DFT results

monoclinic Na2LiTlF6 (P21/c) | HSE06 hybrid DFT | computed E_gap 5.49 eV
trigonal Ba3Fe2AlO9 (P-3m1) | HSE06 hybrid DFT | computed E_gap 0.00 eV
triclinic C16H14BrNO2S2 (P-1) | HSE06 hybrid DFT | computed E_gap 2.87 eV
SrAu2SiS4 (I222) | HSE06 hybrid DFT | computed E_gap 1.58 eV
monoclinic C32H22CuF2N6S4 (C2/m) | HSE06 hybrid DFT | computed E_gap 2.00 eV
monoclinic Pb2CdPuO6 (C2/m) | r2SCAN+U | computed E_gap 1.53 eV
cubic GaF3 (Fd-3m) | r2SCAN meta-GGA | computed E_gap 6.45 eV [experiment: GaF3 (R-3c): band gap = 9.8 eV]
monoclinic K2CeMgS4 (P2/m) | HSE06 hybrid DFT | computed E_gap 2.31 eV
rhombohedral Ba3LaLuS6 (R-3c) | HSE06 hybrid DFT | computed E_gap 3.15 eV
monoclinic TlH2PO3Se (Cm) | r2SCAN meta-GGA | computed E_gap 3.50 eV
monoclinic La4MnSe7 (Cm) | HSE06 hybrid DFT | computed E_gap 1.47 eV
hexagonal Y2PdSi3 (P6/mmm) | r2SCAN meta-GGA | computed E_gap 0.00 eV
rhombohedral ScInTe2 (R-3m) | r2SCAN+rVV10 | computed E_gap 0.00 eV
monoclinic Na2(HF2)F2 (P2/m) | HSE06 hybrid DFT | computed E_gap 4.20 eV
monoclinic PaIBr (C2/m) | HSE06 hybrid DFT | computed E_gap 0.36 eV
orthorhombic AgCuSe (Pnma) | HSE06 hybrid DFT | computed E_gap 0.81 eV
monoclinic Zr5MoN6 (C2/m) | HSE06 hybrid DFT | computed E_gap 0.00 eV
CsCl-type PbTe | HSE06 hybrid DFT | computed E_gap 0.00 eV [experiment: PbTe (rock salt, Fm-3m): band gap = 0.19 eV (4 K, earlier experiment)]
trigonal Cs2CeCl6 (P-3m1) | HSE06 hybrid DFT | computed E_gap 3.21 eV
triclinic Ca3AlP3 (P-1) | HSE06 hybrid DFT | computed E_gap 2.35 eV
tetragonal Cs2CrCl5 (P4/mmm) | HSE06 hybrid DFT | computed E_gap 3.06 eV
monoclinic Y3Pd4Al7 (C2/m) | r2SCAN meta-GGA | computed E_gap 0.00 eV
monoclinic Nb3I7Br (Cm) | HSE06 hybrid DFT | computed E_gap 0.91 eV
Li2CeMnS4 (Imma) | HSE06 hybrid DFT | computed E_gap 1.27 eV
monoclinic C5H3N3OS (C2/c) | HSE06 hybrid DFT | computed E_gap 3.32 eV
NaLi2TlCl6 (R3) | r2SCAN meta-GGA | computed E_gap 2.77 eV
orthorhombic V3FeGa2 (Cmmm) | r2SCAN meta-GGA | computed E_gap 0.00 eV
C7H16N2O4S (P-1) | HSE06 hybrid DFT | computed E_gap 6.03 eV
monoclinic Cs2FeAlSe4 (C2) | r2SCAN+rVV10 | computed E_gap 1.46 eV
monoclinic K2Pd(SCN)4 (P21/c) | HSE06 hybrid DFT | computed E_gap 2.87 eV
hexagonal Cs2LaF6 (P-62m) | HSE06 hybrid DFT | computed E_gap 0.00 eV
rhombohedral EuNi2V2O8 (R-3) | HSE06 hybrid DFT | computed E_gap 1.75 eV